How well do first-principles methods describe C15 LaMg2 (Fd-3m)?

### Density
| source | value | notes |
|---|---|---|
| PBE | 3.67 g/cm³ | calculated |
| PBEsol | 3.8 g/cm³ | calculated |
| r2SCAN | 3.67 g/cm³ | calculated |
| lab | 3.677 g/cm³ | - |

### Lattice constant a
| source | value | notes |
|---|---|---|
| PBE | 8.779 Å | calculated |
| PBEsol | 8.683 Å | calculated |
| r2SCAN | 8.783 Å | calculated |
| lab | 8.73 Å | C15 |
| lab | 8.81 Å | 295 K, diffraction |
| lab | 8.77 Å | Cu2Mg type (C15) |

### Superconducting temperature
| source | value | notes |
|---|---|---|
| r²SCAN, by McMillan's formula | 1.1 K | calculated |
| isotropic Eliashberg theory in r²SCAN | 1 K | calculated |
| r2SCAN | 0.97 K | calculated |
| anisotropic Eliashberg theory in r²SCAN | 1 K | calculated |
| r²SCAN, by Allen and Dynes formula | 1.1 K | calculated |
| lab | 1.05 K | C15 |